Calculated properties

Ge1 N2 O1 Si1 (P2₁, #4), (100) face, 9.6 Å thick; DFT-PBEsol; EA: 4.0 eV
S6 Sn1 Ta1 Ti1 (R3, #146); r²SCAN+D3(BJ); DOS near EF (about ±0.2 eV): 0.195 states/eV per atom
GeSi7 (Amm2), neutral Si vacancy (site 1 of 5), 32-atom cell, Si-rich; DFT-PBE (remark: doubtful: it includes the strain energy of another functional's geometry); ΔEf: 2.7 eV
fluorite-type Al₂Cu (Fm3̄m, #225), (111) face, 16.5 Å thick; r²SCAN+D3(BJ) (remark: doubtful: it includes the strain energy of another functional's geometry); γ_surf: 1.7 J/m^2
clinocervantite (antimony tetroxide), (001) face, 6.5 Å thick; DFT-PBEsol; avg. NN distance rNN: 1.955 angstrom; separation of the film's two opposite outermost atomic planes: 6.572 angstrom; shortest interatomic distance d_min: 1.937 angstrom
Mg2AgLa (Fm-3m); DFT (LDA); DOS near EF (about ±0.4 eV): 0.514 states/eV per atom
Al3 Pt1 (Pm3̄m, #221); DFT (LDA); DOS near EF (about ±0.4 eV): 0.427 states/eV per atom
marcasite chromium diantimonide, (010) face, 6.9 Å thick; DFT-PBEsol (remark: not the ground state); magnetic moment: 1.2 μB/atom
Mg2 Zn1 (P6̄2m, #189), (101̄0) face, 4.6 Å thick; PET-OMat-S (machine-learned potential); γ_surf: 0.7 J/m^2
vacancy-ordered double perovskite cesium hexachlorostannate (Fm3̄m, #225); DFT-PBEsol; mean atomic volume: 31 Å³/atom; vs experiment: volume = 30.78 Å³/atom (diffraction)
Fe2 N3 V1 (P3m1, #156); MACE-MPA-0 (machine-learned potential); mean atomic volume: 10 Å³/atom
Sb3 Se2 Te1 (P3̄m1, #164); HSE03 (remark: doubtful: the k-points may have missed a band edge, or a crossing of bands); calculated energy of the lowest unoccupied state relative to the highest occupied state: 0.040 eV
Al2 As1 Ga2 N3 (P3m1, #156), Al_As⁰ center, vs. pure elements, 32 atoms/cell; PET-MAD-S 1.6 (machine-learned potential); ΔEf: 0.5 eV
wurtzite gallium arsenide, (101̄0) face, 3.5 Å thick; DFT-PBEsol; EA: 3.6 eV; vs experiment: GaAs (F-43m): electron affinity = 4.07 eV (300 K)
ordered SnS₁.₂₅Se₀.₇₅ (Pm, #6), Nb_Sn center (site 1 of 4), 25% Nb substitution; DFT (LDA); calculated energy of the lowest unoccupied state relative to the highest occupied state: 0.000 eV
Sn3SSe5 (P31m), sheet, 2 layers; PBE0@PBE; calculated minimum direct energy gap: 2.368 eV; vs experiment: bulk Sn3SSe5 (alloy, P-3m1): optical gap = 1.41 eV (300 K, piezoreflectance)
ordered In₀.₅Ga₀.₅Te (P6₃mc, #186), two-dimensional (2D) nanosheet, N = 3 layers; r²SCAN+D3(BJ); energy of cleavage: 0.2 J/m^2
matlockite-type SrFBr (P4/nmm, #129), (100) face, 8.3 Å thick; rVV10 (remark: doubtful: it includes the strain energy of another functional's geometry); γ_surf: 0.6 J/m^2
TiW2 (Cmmm), (010) surface, 6.7 Å film; DFT-PBE; calculated bandgap: 0.0 eV
corundum-type indium oxide, Hg_In center, 1 out of 12; PBE+D3(BJ); calculated largest energy gap near the Fermi level: 0.423 eV; calculated energy of the lowest unoccupied state relative to the highest occupied state: 0.000 eV; vs experiment: undoped In2O3 (corundum (α), R-3c): optical gap = 3.7 eV
ordered Al₀.₂₅In₀.₇₅P (P4̄3m, #215), Al_P⁰ center, vs. pure elements, 32 atoms/cell; DFT-PBEsol (remark: doubtful: it includes the strain energy of another functional's geometry); ΔEf: 3.0 eV
Ge1 Si5 W3 (Imm2, #44), (010) face, 19.5 Å thick; DFT-PBEsol; workfunction: 5.0 eV
ordered Hf₀.₇₅Zr₀.₂₅S₂ (C2/m, #12), V_S⁰ center (site 3 of 4), vs. pure elements, 24 atoms/cell; MACE-MPA-0 (machine-learned potential) (remark: doubtful: it includes the strain energy of another functional's geometry); ΔEf: 3.2 eV
HfTa2C3 (P-3m1), (10-10) surface, 11.0 Å film; WC (remark: doubtful: it includes the strain energy of another functional's geometry); γ_surf: 4.1 J/m^2
niobium diselenide, As_Se center in a sheet, 5.56% As substitution; optB88-vdW (remark: doubtful: the cells may differ in a second way, such as a distortion that only some of them made, so their differences needn't come from the stated change); workfunction: 5.6 eV
Bi1 Li2 O6 Sb1 (Amm2, #38); DFT-PBE; lattice parameter along the a axis: 5.938 angstrom; lattice constant b: 7.090 angstrom; lattice constant c: 7.453 angstrom; calculated density: 4.663 g/cc; avg. NN distance rNN: 1.951 angstrom; average distance from Sb to its 5 nearest neighbors: 1.992 angstrom
Ge2 Th3 (P4/mbm, #127), (101) face, 7.3 Å thick; DFT-PBEsol; DOS near EF (about ±0.2 eV): 0.916 states/eV per atom
Fe1 Ni1 Pd1 (Imm2, #44), (010) face, 3.5 Å thick; DFT-PBEsol; avg. NN distance rNN: 2.401 angstrom; separation of the film's two opposite outermost atomic planes: 1.977 angstrom; shortest interatomic distance d_min: 2.347 angstrom
Al1 Ga1 In1 Sb3 (Imm2, #44); MACE-MPA-0 (machine-learned potential); E_f: -0.1 eV/atom
In2PSb (P3m1), (11-20) surface, 4.3 Å film; DFT (LDA); valence band maximum below the vacuum level: 5.4 eV
Ti2NbCN2 (Amm2), neutral Nb vacancy (next to 2 C and 4 N), 24-atom cell, from the pure elements; DFT-PBEsol (remark: doubtful: it relaxed to a cell whose proportions differ from the given one's by over 8%); ΔEf: 3.9 eV
ordered SbAsSe₁.₅Te₁.₅ (Cm, #8), V_Te⁰ center (site 2 of 3), calculated in a cell of 30 atoms; PBE+D3(BJ); average outward relaxation of the first-neighbor shell around the defect: -0.208 angstrom; largest displacement of a host atom: 0.308 angstrom